orthorhombic KLiO (Cmce) was studied in r2SCAN+U, where its mass per unit volume equals 2.36 g/cm3.
tetragonal LiSr2NTe (P4/mmm) was studied in HSE06, where its E_form equals -1.05 eV per atom.
Within r2SCAN+rVV10, from the Fermi surface, hexagonal LiZn2 (P63/mmc) is found to have a ⟨ħω_p⟩ of 8.23 eV.
L12 Pt3Zn (Pm-3m) was studied in linear response in r2SCAN, where its electron-phonon interaction constant λ equals 0.55.
Within GGA-PBEsol, CaMgAg4 (Cmmm) is found to have a smallest principal value of the phonon-limited resistivity tensor at 300 K of 5.02 μΩ cm, an electrical resistivity anisotropy ratio (max/min) of 2.32 and a line resistivity at 8 nm linewidth and 300 K (square cross-section) of 12.7 μΩ cm.
Within HSE06, rhombohedral Ba5CdC12O12N12 (R-3) is found to have a computed energy band gap of 5.73 eV.
BeTe (F-43m) (temperature: 300, carriers: holes, doping: 19) was studied in r²SCAN, where its Fröhlich scattering rate for holes in the pristine material at 300 K equals 7.6 per ps, its ε_∞ (AMSET input) equals 6.9, its static dielectric constant ε_s (AMSET input) equals 8.2, its effective polar phonon energy equals 62 meV and its longitudinal modulus C_L as entered in AMSET equals 116 GPa.
Within HSE06, monoclinic Tl2PbZrS4 (C2/c) is found to have a computed energy band gap of 1.49 eV.
Within r²SCAN, La2MgSi3O10 (P-1) (remark: without LO-TO splitting) is found to have an ω_max(Γ) of 965 cm^-1.
Within r²SCAN, trigonal LiCu2Zn2Ga (P-3m1) is found to have a mean atomic volume of 12.8 Å3/atom.
Within r²SCAN, tetragonal Sc2Pd6H (P4/mmm) is found to have an E_form of -0.80 eV per atom.
Within r²SCAN, tetragonal NaCuCl2 (I4/mcm) (spin-paired calculation) is found to have a mass per unit volume of 3.39 g/cm3.
tetragonal Ti2AuBe2 (P4/mbm) was studied in r²SCAN, where its mass per unit volume equals 7.82 g/cm3, its energy relative to the most stable decomposition products equals -40 meV per atom, its crystal binding energy relative to isolated atoms equals 4.45 eV per atom and its total DOS at the Fermi energy equals 0.43 per eV per atom.
Within anisotropic Eliashberg theory in PBEsol, trigonal LiTa2S4 (P-3m1) is found to have a superconducting critical temperature T_c (anisotropic Migdal–Eliashberg) of 0.8 K.
NbFeRh2 (P4/mmm) was studied in r²SCAN, where its v_F (rms) equals 4.59 10⁵ m/s.
Within r²SCAN, monoclinic BaCu2O2 (C2/m) is found to have an E_form of -1.46 eV per atom.
tetragonal PdAg2 (I4/mmm) was studied in GGA-PBEsol, where its room-temperature resistivity equals 2.1 μΩ cm.
PbGe2Se3 (Cmc21) was studied in r2SCAN+rVV10, where its area-normalized exfoliation energy equals 31.0 meV Å⁻².
trigonal K2Hf(BO3)2 (P-3) was studied in r2SCAN, on the structure from r2SCAN, of the electrons alone, at long wavelengths, where its refractive index from the r2SCAN meta-GGA equals 1.674 and its birefringence calculated with r²SCAN equals 0.172.
Within r²SCAN, zinc-blende LiCl is found to have an E_form of -2.06 eV per atom. Measurements on LiCl (Fm-3m) find a formation enthalpy of -2.1179 eV/atom (298.15 K).
Within r2SCAN+rVV10, orthorhombic LuGaH (Cmcm) is found to have a width of the energy window where the principal components of Re ε differ in sign of 0.00 eV, a chroma of 11, a lightness index L* of 74, a redness (a*) of 4, a b* value of 11 and a smallest principal value of ħω_p of 3.92 eV.
hexagonal BaMg3In2 (P6/mmm) was studied in GGA-PBEsol, where its mean atomic volume equals 27.9 Å3/atom.
cubic double perovskite Sr2ZnWO6 was studied in r2SCAN+rVV10, where its mean atomic volume equals 12.4 Å3/atom. In the lab, Sr2ZnWO6 (Fm-3m) shows a volume of 12.59 Å³/atom (diffraction).
hexagonal Ba3Te2O9 (P63/mmc) was studied in HSE06, where its computed minimum direct band gap equals 4.71 eV and its computed fundamental gap including spin–orbit effects equals 4.71 eV.